DFT results

Ta₈Sn intermetallic (#139) was studied in DFT (PBEsol), where its density equals 16.01 g/cm^3, its decomposition energy (negative if stable) equals 49 meV atom⁻¹ and its total DOS at the Fermi energy equals 1.01 per eV per atom.

Within DFT (r2SCAN), Ca4Zr4Ge7BO28 (P1) is found to have a computed E_g of 0.97 eV.

TiNi₆Zn₅ intermetallic (#65) was studied in DFT (r2SCAN), where its atomic volume equals 11.8 Å^3/atom.

Within r2SCAN+U, ordered W₀.₀₆₂₅Mo₁.₉₃₇₅O₃ (#146) is found to have a maximum local magnetic moment of 1.70 Bohr magnetons and a magnetisation μ_0M of 0.00 T.

Within DFT (r2SCAN), hafnium zirconium technetium oxide (Hf₈Zr₇TcO₃₂) (#1) is found to have a computed E_g of 2.17 eV.

ordered Mg₀.₂₅Cd₀.₇₅Se (#31) was studied in r2SCAN+rVV10, where its atomic volume equals 27.8 Å^3/atom.

Within DFT (r2SCAN), lithium neodymium tin oxide (LiNdSn₂O₆) (#26) is found to have a density of 6.53 g/cm^3 and a decomposition energy (negative if stable) of 48 meV atom⁻¹.

Al₂Mg₃Ge₃O₁₂ (#230) was studied in a hybrid's calculation of manganese's light (HSE06 ΔSCF on r2SCAN+U's structure, scaled to measurement), where its E_em(Mn²⁺) equals 2.228 eV.

Within DFT (r2SCAN), PrCr₂Al₂₀ intermetallic (#227) is found to have an rms Fermi velocity of 3.85 10⁵ m/s, a plasma frequency ω_p along a of 3.04 eV, a plasma frequency ω_p along b of 3.04 eV and a plasma frequency ω_p along c of 3.04 eV.

Within DFT (r2SCAN), thortveitite-type V₂Cd₂O₇ is found to have a computed smallest direct band-gap energy E_g,dir of 3.07 eV.

Within r2SCAN+rVV10, HgCd2Te2S (Cmc21) is found to have an atomic volume of 31.2 Å^3/atom.

Within DFT (r2SCAN), CaLa5S8 (I-4) is found to have a total magnetic moment per atom of 0.00 μB per atom.